Computed values

| crystal | space group | system | functional | remark | result | experimental value |
|---|---|---|---|---|---|---|
| C15 TaCo2 | Fd-3m | +1.2% uniaxial strain along [001] | PBE | - | calculated band gap 0.00 eV | - |
| monoclinic aluminium niobate | - | [001] axis strained by +1%, remaining dimensions unchanged | PBE | doubtful | effective mass of electrons 1.29 m_e | - |
| MgNi$_{2}$AgGe$_{2}$ | #31 | strained +3.38% in shear between [100] and [010] | PBE | - | average nearest-neighbor distance 2.510 Å; minimum first-shell distance around Ag 2.746 Å; maximum distance from Ag to its first-shell neighbors 3.527 Å | - |
| Eu$_{2}$Mn$_{2}$RuGe$_{5}$ | #72 | - | PBE+U | - | net spin moment 0.90 Bohr magnetons per atom | - |
| SrPbPBr | - | atomically thin sheet, in the unit cell of SrPbPI | PW91 | - | calculated direct gap E$_{g}$,dir 1.281 eV | - |
| CdZn$_{3}$Se$_{4}$ | #25 | (100) in-plane biaxial strain of +3.6%, no out-of-plane cell relaxation | SevenNet-0 (machine-learned potential) | - | elastic strain energy 23.22 meV atom⁻¹; avg. in-plane stress (+ = tension) 3.818 GPa | - |
| AuIn$_{5}$Se$_{8}$ | #216 | - | PET-OMAD-S (machine-learned potential) | - | formation energy from the elements -0.43 eV atom⁻¹ | - |
| cubic perovskite barium hafnium sulfide | - | - | PBEsol | without LO-TO splitting | top zone-centre optical mode 347 1/cm | - |
| manganese germanium nitride | #156 | under biaxial strain of -2% in the (0001) plane | PBEsol | not the ground state | calculated band gap 0.00 eV | unstrained MnGeN2 (Pna21): band gap = 2.5 eV (powder, diffuse reflectance) |
| BaAu5 | P6/mmm | - | LDA | - | lowest zone-center optical phonon frequency (negative if imaginary) 51.60 1/cm | - |
| HgMnS2 | R3m | - | LDA | not the ground state; doubtful | D(E) averaged from about 0.2 eV below to about 0.2 eV above E$_{F}$ 0.071 states/eV per atom; degree of spin polarisation around E$_{F}$ -3.35 % | - |
| Cd$_{3}$SeTe$_{2}$ | #44 | - | TPSS | - | effective mass of electrons 0.07 m_e | - |
| Cd$_{2}$Mn$_{2}$SeTe$_{3}$ | #8 | under biaxial strain of +4.5% in the (001) plane | LDA | - | net spin moment 1.25 Bohr magnetons per atom | - |
| barium disilicide | #191 | - | PBE | - | D(E) averaged from about 0.2 eV below to about 0.2 eV above E$_{F}$ 0.583 states/eV per atom | - |
| TiTa$_{2}$NbC$_{4}$ | #10 | under uniaxial strain of +1.6% in the [010] direction | MACE-MPA-0 (machine-learned potential) | - | cell volume per atom 11.1 Å3/atom | - |
| cubic SrTiO3 | Pm-3m | -0.75% biaxial strain in the (001) plane | LDA | doubtful | hole effective mass m$_{h}$* harmonically averaged over directions 1.107 m_e | - |
| LiVSe$_{2}$ | #166 | - | PBEsol | - | DOS(E$_{F}$) 1.468 states/eV per atom; ⟨v$_{F}$⟩ 0.886 10⁵ m/s; degree of spin polarisation around E$_{F}$ 100 %; largest atomic spin magnetic moment 1.800 μB | - |
| AsAl$_{2}$BN$_{4}$ | #8 | - | optB88-vdW | - | calculated direct gap E$_{g}$,dir 1.884 eV | - |
| LuGa$_{2}$AlO$_{6}$ | #8 | - | SevenNet-l3i5 (machine-learned potential) | without LO-TO splitting | top zone-centre optical mode 768 1/cm | - |
| Re$_{3}$V$_{3}$Pt$_{2}$ | #187 | - | PBEsol | - | ρ 16.23 g/cm^3; average nearest-neighbor distance 2.637 Å; lattice constant a 5.502 Å; c 4.300 Å; V-site bond length averaged over the 12 nearest neighbours 2.703 Å | - |
| platinum | - | - | PBE | - | bulk modulus B 246 GPa | bulk modulus = 282.7 GPa (298 K) |
| Zr2Co2AsSb | R3m | - | PBE | - | cell volume per atom 17.8 Å3/atom | - |
| Fe$_{2}$CoAg | #47 | - | PET-OMat-S (machine-learned potential) | - | Hill shear modulus 43.28 GPa; polycrystalline Young's modulus (Hill) 114.8 GPa; Poisson's ratio (Hill) 0.327; polycrystalline longitudinal elastic wave velocity v$_{l}$ 4.393 km/s; polycrystalline transverse sound velocity 2.228 km/s; Debye temperature from elastic constants 314.1 K | - |
| Al$_{2}$B$_{4}$N$_{5}$P | #8 | - | LDA | - | cell volume per atom 9.8 Å3/atom | - |